Simulation summary

- 2H-SiC in P63mc, +1.6% uniaxial strain along [1-100]: GFN1-xTB (tight binding) computed band gap 2.7 eV; vs measured: unstrained SiC (2H, P63mc): band gap = 3.33 eV (indirect)
- orthorhombic ordered Zr0.25Hf0.75C in Cmmm: hybrid DFT (HSE06) computed band gap 0.0 eV
- rhombohedral B1 Te1 Zr2 in R-3m: LDA (VWN) computed band gap 0.0 eV
- Ti2Mo in P4/mmm: SCAN computed band gap 0.0 eV
- triclinic Ag2 Be1 Ge1 Se1 Te3 in P1: SCAN+rVV10 computed band gap 0.6 eV
- monoclinic Ca1 O5 Sn2 in C2/c: r2SCANh computed band gap 3.1 eV
- tetragonal Al2 Au1 Nb1 in P4/mmm: hybrid DFT (HSE06) computed band gap 0.0 eV
- monoclinic Ca1 O3 Pd1 in C2/m: DFT (PBEsol) computed band gap 1.3 eV
- tetragonal Au2 K1 Sb1 Se4 in I-42m: rev-vdW-DF2 computed band gap 0.0 eV
- rhombohedral ordered Sn0.5Ge0.5Se0.5Te0.5 in R3m, at 1 gigapascals: hybrid DFT (HSE06) computed band gap 0.6 eV
- tetragonal Ca1 In1 Mg1 in P4/nmm: SCAN computed band gap 0.0 eV
- monoclinic Cl1 Sb1 Te1 in C2/m: evGW0@PBEsol computed band gap 0.9 eV
- cubic Ba1 Nb1 O6 Sr1 Zr1 in F-43m: hybrid DFT (HSE06) computed band gap 0.0 eV
- orthorhombic Ga3 Pd1 in Cmcm: DFT (r2SCAN) computed band gap 0.0 eV
- cubic Ge1 Ni2 O4 in Fd-3m, +2% (001) biaxial strain: r2SCAN+rVV10 computed band gap 2.1 eV
- CuNO3 in R-3c: hybrid DFT (HSE06) computed band gap 2.1 eV
- tetragonal ordered Mg0.25Hg0.25Zn0.5Se in P-4m2: r2SCAN50 computed band gap 4.0 eV
- rhombohedral Gd1 O2 Sc1 in R-3m, in the unit cell of LuScO2: MS-B86bl computed band gap 0.0 eV
- rhombohedral ordered In0.5Ga0.5N in R3m, +2% (0001) biaxial strain: r2SCAN0 computed band gap 2.1 eV; vs measured: In0.5Ga0.5N (alloy, wurtzite, P63mc): band gap = 1.75 eV (film, 295 K, optical absorption)
- cubic B1 N1 in F-43m, sheared by +1.5% between the [110] and [001] axes: WC computed band gap 4.3 eV; vs measured: unstrained B1 N1 (zincblende, F-43m): band gap = 6.4 eV (300 K, indirect)
- rhombohedral B1 Cl2 O3 Rb1 Zn2 in R32, at 1.5 gigapascals: DFT (r2SCAN) computed band gap 4.5 eV; vs measured: B1 Cl2 O3 Rb1 Zn2 (R32) at ambient pressure: optical gap = 6.26 eV (UV absorption)
- tetragonal ordered Cs0.5Na0.5LiTe in P4mm: TASK computed band gap 4.2 eV
- rhombohedral Hg2 Mn3 S2 Te3 in R3m, in the unit cell of Hg2Zn3S2Te3: DFT-LDA computed band gap 0.0 eV
- orthorhombic Pb3 Se1 Te2 in Immm, +1% (001) biaxial strain: LC-ωPBE computed band gap 4.3 eV
- beta-MoSi2, -1.2% (10-10) biaxial strain: DFT (PBEsol) computed band gap 0.0 eV
- trigonal Cd1 S3 Zn2 in P3m1: PBE0@PBE computed band gap 3.3 eV
- monoclinic Se2 Te1 in C2: HSE06+D3 computed band gap 1.6 eV
- pseudocubic Si3P4 in P-43m: GW (G₀W₀@HSE06) computed band gap 1.2 eV
- monoclinic In2 O7 Si2 in C2/m, uniaxial [001] strain of +1%: DFT (r2SCAN) computed band gap 3.6 eV
- triclinic Al2 Se3 Te1 Zn1 in P1: WC computed band gap 1.7 eV
- ZnHgSe2 in P3m1: DFT-LDA computed band gap 0.0 eV
- α-PbBiVO5, at 7.5 gigapascals: DFT (r2SCAN) computed band gap 2.8 eV